Volume: theory against experiment

wurtzite GaN (P63mc): calculated: DFT-LDA 11.17 Å³/atom; GGA-PBE 11.77 Å³/atom; HISS 11.14 Å³/atom; GGA-PBEsol 11.37 Å³/atom; PBE0 11.36 Å³/atom | expt.: 11.52 Å³/atom (diffraction)
Ho7Co4InGe12 (P4/m): calculated: r²SCAN 18.3 Å³/atom; GGA-PBE 18.72 Å³/atom | expt.: 18.57 Å³/atom (293 K, diffraction)
LiNH2 (I-4): calculated: vdW-DF-C09 7.803 Å³/atom; PBE+D3 7.665 Å³/atom; PBE+D3(BJ) 7.436 Å³/atom; r2SCAN+D3 7.54 Å³/atom; MACE-MPA-0+D3(BJ) (machine-learned potential) 7.829 Å³/atom | expt.: 8.13 Å³/atom (diffraction); 8.15 Å³/atom (diffraction)
K2OsO2(OH)4 (I4/mmm): calculated: r²SCAN 10.66 Å³/atom; r2SCAN+rVV10 10.31 Å³/atom | expt.: 11.30 Å³/atom (173 K, diffraction)
C12H8Eu2N4O14 (C2/c): calculated: r2SCAN+rVV10 11.17 Å³/atom | expt.: 11.65 Å³/atom (293 K, diffraction)
C3H8N2S2 (P21/c): calculated: r2SCAN+rVV10 9.94 Å³/atom | expt.: 10.41 Å³/atom (293 K, diffraction)
ThMoB4 (Cmmm): calculated: GGA-PBEsol 11.12 Å³/atom; SevenNet-0 (machine-learned potential) 11.43 Å³/atom; GGA-PBE 11.36 Å³/atom; r²SCAN 11.39 Å³/atom; PET-MAD-S 1.6 (machine-learned potential) 11.2 Å³/atom | expt.: 11.35 Å³/atom (diffraction)
Ti8S3 (C2/m): calculated: r²SCAN 15.17 Å³/atom | expt.: 15.41 Å³/atom (diffraction)
oxyvanite (V3O5): calculated: CHGNet 0.3.0 (machine-learned potential) 10.81 Å³/atom; r²SCAN 10.1 Å³/atom; r2SCAN+U 10.24 Å³/atom; PET-OMat-S (machine-learned potential) 10.85 Å³/atom; GGA-PBEsol 9.962 Å³/atom | expt.: 10.17 Å³/atom (diffraction)
Cs3Mn2O4 (P21/c): calculated: r2SCAN+U 21.59 Å³/atom | expt.: 21.61 Å³/atom (298 K, diffraction)
BaSm2CuO5 (Pnma): calculated: GGA-PBEsol 14.13 Å³/atom; PBE0 14.42 Å³/atom; DFT-LDA 13.68 Å³/atom; r²SCAN 14.43 Å³/atom; HSE 14.42 Å³/atom | expt.: 14.42 Å³/atom (diffraction)
NbIr3 (Pm-3m): calculated: SCAN 14.32 Å³/atom; GGA-PBEsol 14.62 Å³/atom; r²SCAN 14.82 Å³/atom; DFT-LDA 14.4 Å³/atom; HSE 14.6 Å³/atom | expt.: 14.72 Å³/atom (diffraction)
mertieite-II (Pd8Sb3): calculated: r²SCAN 16.73 Å³/atom | expt.: 16.37 Å³/atom (diffraction)
FeRh18Zn10B8 (P4/mbm): calculated: r²SCAN 12.1 Å³/atom | expt.: 12.13 Å³/atom (diffraction)
Ni3CdN (Pm-3m): calculated: SevenNet-0 (machine-learned potential) 11.42 Å³/atom; GGA-PBE 11.51 Å³/atom; r²SCAN 11.12 Å³/atom; DFT-LDA 10.6 Å³/atom; GGA-PBEsol 10.95 Å³/atom | expt.: 11.40 Å³/atom (diffraction)
Sr6YSc(BO3)6 (R-3): calculated: r²SCAN 12.55 Å³/atom | expt.: 12.62 Å³/atom (diffraction)